Simulation summary

r2SCAN meta-GGA run on GaB4P5 in #160, -1.5% biaxial strain parallel to (0001), zero out-of-plane strain finished: calculated energy band gap = 0.0 eV
HSE06 hybrid DFT run on SrO2 in I4/mmm finished: calculated energy band gap = 4.6 eV
DFT-LDA run on VAu4 in #12 finished: net magnetic moment μ = 0.0 μB/atom; vs expt.: VAu4 (I4/m): saturation moment per atom 0.2 μB (approximate, one of several experimental values)
LC-ωPBE run on Bi2AsSe2 in #12 finished: calculated Eg (direct) = 4.272 eV
DFT (PBEsol) run on CdHg3MgSe5 in R3m, at 1.5 GPa finished: average volume per atom = 28 A^3/atom
PBEsol+DMFT run on YCr2Si2 in #139 finished: maximum long-time d-shell magnetic moment in the paramagnetic phase = 2.735 μ_B, maximum instantaneous local moment of a d shell = 3.220 μ_B
HSE06 hybrid DFT run on TaNbPd6 in P-6m2, +2% biaxial strain in the (11-20) plane finished: DOS near EF (about ±0.2 eV) = 0.383 states/eV per atom
PET-OMAD-S (machine-learned potential) run on Zr3InN2 in #194 finished: formation enthalpy = -1.5 eV per atom
DFT (PBEsol) run on Ag2Ga2STe3 in #6, P1 atomic arrangement with 50% mixed pairs finished: formation enthalpy = -0.2 eV per atom
PET-OMat-S (machine-learned potential) run on Ba2Na2Te2Se in #12 finished: average volume per atom = 39 A^3/atom
HSE06 hybrid DFT run on nickel orthosilicate (Ni2SiO4) in #227, at 5 gigapascals finished: electron band mass = 1.20 m_0
DFT (PBEsol) run on YAgSe2 in #113 finished: θD from elastic constants = 247.2 K
B3LYP run on K2AcBiSe4 in #10 finished: calculated Eg (direct) = 2.917 eV
BEEF-vdW run on PdCo4 in #87 finished: net magnetic moment μ = 1.4 μB/atom
r2SCAN meta-GGA run on HfTiMo2O10 in P-1, +0.8% uniaxial strain along [001] finished: cell length a = 5.599 angstrom, lattice constant b = 5.764 angstrom, c-axis lattice parameter = 7.591 angstrom, density ρ = 4.472 g/cm^3, average nearest-neighbor distance ⟨dNN⟩ = 1.798 angstrom, minimum first-shell distance around Hf = 2.015 angstrom
r²SCAN+rVV10 run on Ru4Co5 in I4/mmm finished: DOS near EF (about ±0.2 eV) = 0.886 states/eV per atom, spin polarization near EF = -18.91 %, largest local magnetic moment (spin contribution) = 1.971 μ_B
HSE06 hybrid DFT run on Cr5Al2CN2 in #166 (remark: not the ground state; doubtful: it includes the strain energy of another functional's geometry) finished: formation enthalpy = -0.1 eV per atom
PBEsol+DMFT run on ZnRh7 in Fm-3m finished: calculated energy band gap = 0.0 eV
r2SCAN meta-GGA run on Pt10PbGe in #47 finished: density ρ = 19.44 g/cm^3, average nearest-neighbor distance ⟨dNN⟩ = 2.759 angstrom, cell length a = 3.955 angstrom, lattice constant b = 4.065 angstrom, c-axis lattice parameter = 11.85 angstrom, ⟨dNN⟩ (Ge site, 12-fold coordination) = 2.761 angstrom
r2SCAN meta-GGA run on CuGeSiP3 in Cm finished: formation enthalpy = -0.1 eV per atom
DFT (PBEsol) run on RbBaP in #216, at the lattice parameters of KBaP finished: 50th-percentile optical transition energy = 3.373 eV
DFT (PBEsol) run on TiMnFe2 in #123 (remark: doubtful) finished: spin polarization near EF = 63.00 %
HSE06 hybrid DFT run on CsCl-type thallium(I) bromide finished: average volume per atom = 33 A^3/atom; vs expt.: volume 31.52 Å³/atom (diffraction)
optB86b-vdW run on Cu2MnGeS4 in #121 (remark: doubtful: it includes the strain energy of another functional's geometry) finished: formation enthalpy = -0.5 eV per atom
HSE06+BSE run on SrMnCl4 in P2/m, on the lattice of CaMnCl4 finished: EB of the lowest-lying direct exciton = 0.948 eV, 589 nm refractive index with excitonic contributions included = 1.804
r2SCAN meta-GGA run on Mg2HgZnSeTe3 in #38 finished: total-energy difference E − E(ordered Pmm2) = -22.31 meV/atom
PBEsol+D3 run on Al2Te2S3 in #12, at the lattice parameters of Ga2Te2S3 (remark: doubtful: it relaxed to a cell whose proportions differ from the given one's by over 8%) finished: hole effective mass mh* harmonically averaged over directions = 0.238 m_0
DFT (PBEsol) run on EuCa2Sn4 in #71 finished: calculated energy band gap = 0.0 eV
PET-OMat-S (machine-learned potential) run on La3Cu4Sn4 in #217 finished: average volume per atom = 24 A^3/atom
DFT-LDA run on InTi4NiSe8 in F-43m finished: DOS near EF (about ±0.4 eV) = 0.672 states/eV per atom, spin polarization near EF = 18.99 %, largest local magnetic moment (spin contribution) = 0.399 μ_B
MS0 run on PbZn3SSe3 in #156, at the lattice parameters of PbCd3SSe3 finished: hole effective mass mh* harmonically averaged over directions = 0.831 m_0
r2SCAN meta-GGA run on Tl2LiTiCl6 in #164, at the lattice parameters of K2LiTiCl6 finished: calculated energy band gap = 0.6 eV